r²SCAN predicts that HfNbMn2 in P4/mmm has an electronic density of states near the Fermi level (within about 0.2 eV) of 0.598 states/eV per atom, a ⟨vF⟩ of 4.531 10⁵ m/s, a spin polarization P close to the Fermi level of -53.18 % and a max. atomic spin moment ms of 0.600 Bohr magnetons.
PBEsol predicts that SSe3Y4 in Pm-3m (remark: doubtful: the k-mesh, or the interpolation on it, may be too coarse) has an electronic density of states near the Fermi level (within about 0.2 eV) of 0.448 states/eV per atom.
optB86b-vdW gives PdAu4Sn in C2/m (+1.5% biaxial strain in the (010) plane) an electronic density of states near the Fermi level (within about 0.2 eV) of 0.356 states/eV per atom.
r²SCAN predicts that FeLaO6Sr2 in Fm-3m (remark: not the ground state; without LO-TO splitting) has a maximum zone-center phonon frequency (no LO-TO splitting) of 759 1/cm.
BEEF-vdW gives Hg3Se4Zn in P-43m a mixing energy relative to ZnSe and HgSe in the F-43m structure of 11.51 meV per atom.
HSE06 gives Na2RbSc3Se6 in Cm a theoretical lowest direct bandgap of 2.941 eV.
LDA gives La2NiInC in P4/mmm (remark: doubtful: it includes the strain energy of another functional's geometry) a formation enthalpy of -0.22 eV/atom.
r2SCANh predicts that Cd4SSe2Te in R3m (with the lattice vectors of Hg4SSe2Te) has a theoretical electronic band gap of 0.89 eV.
PET-OMat-S (machine-learned potential) gives Al2CuTi3 in P2/m a cell volume per atom of 15.6 Å³/atom.
PBEsol predicts that Al2InNP2 in P3m1 (external pressure of 8 GPa) has a cell volume per atom of 17.3 Å³/atom.
HSE06 predicts that CN3TaZr3 in Pmm2 (with the lattice vectors of HfZr3CN3) has a theoretical electronic band gap of 0.00 eV.
HISS predicts that CdSe3Zn2 in Imm2 (external pressure of 1 GPa) has a theoretical electronic band gap of 2.45 eV.
Measurements on unstrained CdSe (hexagonal, P63mc) find a thermal conductivity of 6.9 W/(m K) (single crystal, along c). Measurements on unstrained CdSe (hexagonal, point group 6mm, P63mc) find a thermal conductivity of 6.2 W/(m K) (single crystal, in the basal plane, 293 K). Measurements on unstrained CdSe (wurtzite, P63mc) find a thermal conductivity of 6.2 W/(m K) (single crystal). PET-MAD-S 1.6 (machine-learned potential) predicts that wurtzite cadmium(II) selenide (+0.75% [11-20] uniaxial strain) (remark: doubtful) has an orientation-averaged phonon thermal conductivity at room temperature of 7.391 W/m-K, a phonon thermal conductivity κph in the plane normal to c at room temperature of 7.054 W/m-K, a κL along the c axis at room temperature of 8.065 W/m-K and a lattice thermal conductivity (κxx + κyy + κzz)/3 at room temperature with one isotope per element of 7.555 W/m-K.
PET-OMAD-S (machine-learned potential) predicts that BaCdIn3 in I4mm has a cell volume per atom of 28.4 Å³/atom.
r²SCAN gives Cu2Ga2MgSc in P-3m1 an a of 4.258 angstrom, a c lattice constant of 6.106 angstrom, a theoretical density of 5.815 g/cm³ and a mean nearest-neighbour distance of 2.602 angstrom.
PBEsol gives BeBiLi in P63mc a formation enthalpy of -0.09 eV/atom.
PBEsol predicts that Cu3In2Te2 in R-3m has an elastic constant C33 of 87.36 GPa, an elastic constant C44 of 30.38 GPa, a Voigt-Reuss-Hill Poisson ratio ν_VRH of 0.266, a vL (polycrystal) of 2.965 km/s, a transverse elastic wave velocity in the polycrystal of 1.675 km/s and a Debye temperature from elastic wave velocities of 201.4 K.
When PbGe4O9 (C2) is measured, the volume is 12.59 Å³/atom (diffraction). r²SCAN gives gamma-lead tetragermanate a cell volume per atom of 12.7 Å³/atom.
mTASK predicts that Be2SSe in I-42d (remark: doubtful) has an average electron effective mass of 0.34 m_e.
As measured, unstrained Na3Sb (α, P63/mmc) has a band gap of 1.1 eV. TPSS predicts that cubic trisodium antimonide (+0.5% [001] uniaxial strain) has a theoretical electronic band gap of 0.64 eV.
PBEsol gives BaMgTe2 in P4/mmm a bulk modulus K of 36 GPa.
r²SCAN gives BiBr2I4K2Tl in P1 a theoretical density of 4.283 g/cm³, a mean nearest-neighbour distance of 3.098 angstrom, an a of 8.197 angstrom, a unit-cell parameter b of 8.427 angstrom, a c lattice constant of 8.752 angstrom and an avg. NN distance at the K site (6 neighbors) of 3.512 angstrom.
HSE06 predicts that Al2Mg2MnRu in Cmmm has a theoretical electronic band gap of 0.00 eV.
r²SCAN predicts that Pb3Sc4O9 in R-3 (on the lattice of Ba3Sc4O9) has a lowest optical phonon frequency at Γ (imaginary shown as negative) of -126.0 1/cm.
PBEsol gives Ca2ScRuO6 in Fm-3m (remark: not the ground state; doubtful) a formation enthalpy of -2.45 eV/atom.
r²SCAN predicts that Sc2Cu2C in R-3m has a cell volume per atom of 15.3 Å³/atom.
SCAN predicts that AlHf2Ta in P4/mmm has a formation enthalpy of -0.19 eV/atom.
r²SCAN gives RbKAuAs in Ama2 (remark: doubtful) an average ε∞ of 6.209 and a zero-frequency electronic refractive index (directional average) of 2.492.
r2SCAN+SOC gives NbSi6TaTi in P2 a formation enthalpy of -0.52 eV/atom.
PBEsol predicts that Hf2N2Se in Immm (remark: doubtful: two programs disagree under PBEsol) has a direction-averaged hole mass mh (harmonic mean) of 0.279 m_e.
Experiment gives unstrained MgO (Fm-3m) a density of 3.58 g/cm³ (Irtran 5). Experiment gives unstrained MgO (periclase, Fm-3m) a = 4.2 Å (fully sintered). r²SCAN predicts that periclase (magnesia) (+0.5% [111] uniaxial strain) has an a of 4.200 angstrom, a theoretical density of 3.614 g/cm³, a mean nearest-neighbour distance of 2.100 angstrom, a min. Mg–1NN distance of 2.100 angstrom, a distance from magnesium to the furthest atom in its first coordination sphere of 2.100 angstrom and an average strain perpendicular to the loading direction of -0.071 %.
r²SCAN predicts that CsF5K2Rb2 in C2/m (-1% [001] uniaxial strain) has a total energy per atom referenced to zero strain of 0.178 meV per atom and a uniaxial stress (+ tensile, − compressive) of -0.258 GPa.